DFT results

Compound  Symmetry  System  Functional  Remark  Result  experimental value
BaNbMnP2 (barium niobium manganese phosphide)  I-4m2, #119  -  PBEsol  -  density of states N(E) averaged over approximately EF ± 0.2 eV 0.527 states/eV per atom; spin polarization near EF -25.11 %; max. atomic spin moment ms 2.254 μB  -
K2MoAgBr6 (potassium molybdenum silver bromide)  Fm-3m, #225  -  PBEsol  -  max. atomic spin moment ms 2.398 μB  -
α-quartz-type BeF2  -  ε_biax = -0.75% in the (0001) plane  MACE-MPA-0+D3(BJ) (machine-learned potential)  without LO-TO splitting  top zone-centre optical mode 831 cm^-1  -
WMoS4  P-6m2  at 1.5 GPa  PBE+D3(BJ)  without LO-TO splitting  top zone-centre optical mode 471 cm^-1  -
CaZn3O4 (calcium zinc oxide)  I-42m, #121  under uniaxial strain of +0.5% in the [100] direction  PET-OMat-S+D3(BJ) (machine-learned potential)  -  volume per atom 13.2 Å3/atom  -
L12 Pt3Ag  Pm-3m  -  LDA  -  density of states N(E) averaged over approximately EF ± 0.2 eV 0.849 states/eV per atom  -
rocksalt ZrN  -  under uniaxial strain of -1.6% in the [110] direction  PBEsol  without LO-TO splitting  top zone-centre optical mode 513 cm^-1  -
rock-salt GeC  Fm-3m  -  PBE  doubtful: it includes the strain energy of another functional's geometry  E − E(P63/mmc) 407.3 meV atom⁻¹  -
In2 S1 Se1  R3m, #160  -  LDA  -  calculated direct gap Eg,dir 0.387 eV  -
Cu2 Ge1 S1 Te2  P3m1, #156  -  PBEsol  -  density of states N(E) averaged over approximately EF ± 0.2 eV 0.585 states/eV per atom  -
chalcopyrite-type ZnSnSb2  -  -  PET-OMat-S (machine-learned potential)  -  volume per atom 32.8 Å3/atom  -
CrCS  Pmn21  -0.8% biaxial strain in the (001) plane  SCAN  -  volume per atom 11.1 Å3/atom  -
B6 N5 P1  P-6m2, #187  -  GFN1-xTB (tight binding)  -  GH 53.42 GPa; modulus of elasticity (Hill average) 139.4 GPa; C11 657.1 GPa; C12 318.3 GPa; C13 5.15 GPa; C33 17.01 GPa  -
YNbCu2Si4  P4mm  -  PBEsol  -  volume per atom 15.5 Å3/atom  -
Fe2RuCd  Fm-3m  -  PBEsol  -  ΔEf 0.42 eV atom⁻¹  -
HfTi4N5 (hafnium titanium nitride)  R-3m, #166  -  GFN1-xTB (tight binding)  -  GH 109.0 GPa; modulus of elasticity (Hill average) 281.5 GPa; C11 375.4 GPa; C12 159.2 GPa; C13 146.4 GPa; C33 362.5 GPa  Ti0.8Hf0.2N (alloy, Fm-3m): Young's modulus = 447 GPa (film, Berkovich nanoindentation)